{"formula": "La3O10Ti2Y", "sg": "Pm", "xc": "DFT (r2SCAN)", "net spin moment [Bohr magnetons per atom]": 0.0}
{"formula": "LaOI (lanthanum oxyiodide)", "sg": "R-3m", "xc": "DFT (r2SCAN)", "net spin moment [Bohr magnetons per atom]": 0.0}
{"formula": "Cu2ZnSiSe4", "sg": "Pc", "xc": "DFT (r2SCAN)", "net spin moment [Bohr magnetons per atom]": 0.0}
{"formula": "Br2NbSe2", "sg": "P-1", "xc": "r²SCAN+rVV10", "net spin moment [Bohr magnetons per atom]": 0.0}
{"formula": "GeZr2", "sg": "I4/mcm", "xc": "DFT (r2SCAN)", "net spin moment [Bohr magnetons per atom]": 0.0}
{"formula": "HfNa3NiO12V3", "sg": "Ia-3", "xc": "DFT (r2SCAN)", "remark": "the magnetic order is undecided", "net spin moment [Bohr magnetons per atom]": 0.1}
{"formula": "AcW2Si2C", "sg": "P4/mmm", "xc": "DFT (r2SCAN)", "net spin moment [Bohr magnetons per atom]": 0.0}
{"formula": "DyAlO3", "sg": "Pnma", "xc": "DFT (r2SCAN)", "remark": "4f moments left out", "net spin moment [Bohr magnetons per atom]": 0.0}
{"formula": "Ni9Si", "sg": "Cmmm", "xc": "DFT (r2SCAN)", "net spin moment [Bohr magnetons per atom]": 0.5}
{"formula": "AsGe8Te", "sg": "Cmc2_1", "xc": "r²SCAN+D4", "net spin moment [Bohr magnetons per atom]": 0.0}
{"formula": "Al3LiNd6O16Sr2", "sg": "P4/mmm", "xc": "DFT (r2SCAN)", "remark": "4f moments left out", "net spin moment [Bohr magnetons per atom]": 0.0}
{"formula": "LiGaSe2 (lithium gallium selenide)", "sg": "P2_12_12_1", "xc": "r²SCAN+rVV10", "net spin moment [Bohr magnetons per atom]": 0.0}
{"formula": "BaPb26Se27", "sg": "Fm-3m", "xc": "HSEsol", "net spin moment [Bohr magnetons per atom]": 0.0}
{"formula": "BGa4Ni12", "sg": "Im-3m", "xc": "DFT (r2SCAN)", "net spin moment [Bohr magnetons per atom]": 0.1}
{"formula": "CsSe14Sn7", "sg": "P-3", "xc": "r²SCAN+rVV10", "net spin moment [Bohr magnetons per atom]": 0.0}
{"formula": "BHg23Mg7NaS32", "sg": "Cm", "xc": "HSEsol", "net spin moment [Bohr magnetons per atom]": 0.0}
{"formula": "EuBO3 (europium borate)", "sg": "P2_1/c", "xc": "DFT (r2SCAN)", "net spin moment [Bohr magnetons per atom]": 1.2}
{"formula": "Sn2(OH)Cl2F3", "sg": "P1", "xc": "r²SCAN+rVV10", "net spin moment [Bohr magnetons per atom]": 0.0}
{"formula": "BHfIn", "sg": "C2/m", "xc": "r²SCAN+rVV10", "net spin moment [Bohr magnetons per atom]": 0.0}
{"formula": "O7Ta2Zr", "sg": "Cm", "xc": "HSEsol", "net spin moment [Bohr magnetons per atom]": 0.0}
{"formula": "GeMnPt", "sg": "P-62m", "xc": "DFT (r2SCAN)", "remark": "the magnetic order is undecided", "net spin moment [Bohr magnetons per atom]": 0.0, "experimental value": "GeMnPt (P-62c): saturation moment per atom 1.1 μB (powder, 1.8 K, SQUID magnetometry)"}
{"formula": "Al3InO6", "sg": "R3", "xc": "r²SCANh", "net spin moment [Bohr magnetons per atom]": 0.0}
{"formula": "K3RbTe4", "sg": "Pmm2", "xc": "r²SCAN+rVV10", "net spin moment [Bohr magnetons per atom]": 0.0}
{"formula": "Ag2S (silver sulfide)", "sg": "I4_132", "xc": "r²SCAN+rVV10", "net spin moment [Bohr magnetons per atom]": 0.0}